rVV10 gives LaGaO2S in P4mm (remark: without LO-TO splitting) a maximum zone-center phonon frequency (no LO-TO splitting) of 443 cm⁻¹.

GW (G₀W₀@r2SCAN) gives Mg3Zn2S5 in R-3m a calculated direct band gap of 3.295 eV.

GGA-PBEsol gives CsLiMnTe$_2$ in I$\bar{4}$m2, No. 119 (-1.6% biaxial strain in the (001) plane) (remark: not the ground state; without LO-TO splitting) a maximum zone-center phonon frequency (no LO-TO splitting) of 334 cm⁻¹.

HSE predicts that Mg$_3$Hg$_3$S$_4$Te$_2$ in P3m1, No. 156 has a calculated electronic band gap of 0.53 eV.

SCAN+rVV10 predicts that LaPdP in F$\bar{4}$3m, No. 216 has a directionally averaged hole effective mass (harmonic mean) of 0.207 m₀.

HSE gives Ge2CSi5 in I-4 a maximum phonon frequency at Γ (simulation cell) of 712.7 cm⁻¹ and an energy of mixing ΔE$_{mix}$ (reference states: Ge$_3$Si$_5$ and C$_3$Si$_5$, both in space group I$\bar{4}$2m) of 64.63 meV/atom.

HSE gives Ti$_2$RhNi in P4/mmm, No. 123 a bulk modulus of 196 GPa.

r²SCAN predicts that NiCu$_3$Al$_2$ in Cmmm, No. 65 has a cell volume per atom of 12.1 A^3/atom.

TASK predicts that GaAl6P4As3 in R3m has a CBM effective mass of 0.32 m₀.

r2SCAN+D4+SOC gives Li$_2$GaAlSe$_4$ in I$\bar{4}$2m, No. 121 a CBM effective mass of 0.23 m₀.

GGA-PBEsol predicts that CsVTe3 in C2221 has a bulk modulus of 19 GPa.

HISS predicts that PbGeP$_2$ in I$\bar{4}$2d, No. 122 has a lowest optical-branch frequency at the BZ center (negative for an imaginary mode) of 48.96 cm⁻¹.

r²SCAN predicts that Nb$_5$Cr in Cmmm, No. 65 (-3.6% biaxial strain in the (010) plane) has an a-axis length of 4.540 Å, a lattice parameter b of 14.15 Å, a unit-cell parameter c of 3.123 Å, a density ρ of 8.553 g/cm³, a nearest-neighbor distance averaged over all atoms of 2.735 Å and a minimum first-shell distance around Cr of 2.714 Å.

GGA-PBEsol predicts that In$_3$Al$_2$P$_2$As$_3$ in R3m, No. 160 has a ΔH$_f$ of -0.29 eV/atom.

SevenNet-0+D3(BJ) (machine-learned potential) predicts that Al$_3$Ga$_5$C$_2$O$_8$ in P1, No. 1 has a polycrystalline transverse sound velocity of 3.338 km/s and an elastic Debye temperature θ$_D$ of 470.2 K.

r2SCAN+D4 predicts that Li$_2$O in Fm$\bar{3}$m, No. 225 (+1.5% uniaxial strain along [001]) has a lowest optical-branch frequency at the BZ center (negative for an imaginary mode) of 454.6 cm⁻¹, an ε$_∞$ (isotropic average) of 2.737, an orientationally averaged refractive index in the long-wavelength limit of 1.654 and a birefringence Δn (n$_e$ − n$_o$) of -0.001. Measurements on unstrained Li2O (Fm-3m) find an electronic permittivity of 2.68 (infrared reflectivity). Measurements on unstrained Li2O (antifluorite (C1), Fm-3m) find a refractive index of 1.644 (at 589 nm).

RS-DDH predicts that Zn$_3$MoO$_6$ in R3, No. 146 (-2% biaxial strain in the (0001) plane) has a calculated electronic band gap of 3.32 eV.

r²SCAN predicts that FeNbF$_6$ in Fm$\bar{3}$m, No. 225 (+1% biaxial strain in the (001) plane, other dimensions held) (remark: doubtful: the run may have ended in a false, metastable or unconverged electronic or spin state; without LO-TO splitting) has a maximum zone-center phonon frequency (no LO-TO splitting) of 570 cm⁻¹.

GGA-PBEsol predicts that Fe$_3$Cu$_3$Sb$_2$As in P$\bar{6}$, No. 174 (remark: not the ground state) has an elastic stiffness constant C$_{44}$ of -15.47 GPa and a max. atomic spin moment m$_s$ of 2.495 μ_B.

r²SCAN predicts that Cu$_3$Ni$_3$Sn$_2$ in Fmmm, No. 69 (-1.5% biaxial strain in the (100) plane) has an a-axis length of 7.449 Å, a lattice parameter b of 7.380 Å, a unit-cell parameter c of 7.593 Å, a density ρ of 9.613 g/cm³, a nearest-neighbor distance averaged over all atoms of 2.622 Å and a minimum first-shell distance around Cu of 2.622 Å.

r²SCAN predicts that Cd$_2$Hg$_4$STe$_5$ in P3m1, No. 156 (+1% uniaxial strain along [1-100]) has a lowest optical-branch frequency at the BZ center (negative for an imaginary mode) of 13.21 cm⁻¹.

GGA-PBEsol predicts that PdRh$_2$ in I4/mmm, No. 139 (remark: without LO-TO splitting) has a maximum zone-center phonon frequency (no LO-TO splitting) of 226 cm⁻¹.

BEEF-vdW gives MgY$_2$O$_4$ in Imma, No. 74 a cell volume per atom of 14.4 A^3/atom.

WC gives SnPb$_3$Te$_4$ in Pm$\bar{3}$m, No. 221 an energy of mixing ΔE$_{mix}$ (reference states: PbTe and SnTe, both in space group Fm$\bar{3}$m) of 4.181 meV/atom.